First-principles data

* chalcostibite CuSbS2 in Pnma, under 2 GPa pressure: r²SCAN theoretical E_gap 0.99 eV [expt.: CuSbS2 (Pnma): optical gap = 1.4 eV (taken as an indirect edge, at an unstated temperature, by diffuse reflectance, on a powder)]
* Pb2SbI in R-3m: M11 theoretical minimum direct band gap 4.643 eV
* KHfO3 in C2/m: vdW-DF-cx (remark: doubtful) hole eff. mass (directional harmonic avg.) 3.663 m_e
* MoNb in Fd-3m: GGA-PBEsol longitudinal sound speed in the polycrystalline material 5.931 km s⁻¹, S-wave velocity of the polycrystalline material 2.856 km s⁻¹, θD from elastic constants 377.5 K [expt.: Nb0.5Mo0.5 (alloy, bcc, Im-3m): Debye temperature = 380 K (calorimetric)]